Formula	System	Method	Remark	top zone-centre optical mode [1/cm]	observed
wurtzite zinc oxide	under biaxial strain of -3% in the (101̄0) plane, other dimensions fixed	r2SCAN	without LO-TO splitting	584	ZnO (P63mc): highest zone-centre phonon 552 cm⁻¹ (the silent B1 mode, at 10 K, by inelastic neutron scattering, on a single crystal)